First-principles data

At the revPBE, Reuss's bound, as under hydrostatic pressure level, tetragonal zircon BVO [No. 141] shows a bulk modulus of 93 GPa. Experimentally, BiVO4 (C2/c) has a bulk modulus of 150 GPa.
At the RPA level, rock-salt cesium hydride [No. 225] (after r2SCAN+rVV10 structural relaxation) shows a bulk modulus of 11 GPa. When CsH (Fm-3m) is measured, the bulk modulus is 8 GPa (powder, high-pressure X-ray diffraction).
At the revPBE+D3 level, MAX-phase Ti2GeC shows a bulk modulus of 177 GPa. In the lab, it shows a bulk modulus of 211 GPa (MAX phase).
According to optB86b-vdW, orthorhombic perovskite lanthanum gallate has a bulk modulus of 163 GPa. Experimentally, LaGaO3 (Pnma) has a bulk modulus of 172 GPa (isothermal equation of state from diffraction to 2.2 GPa).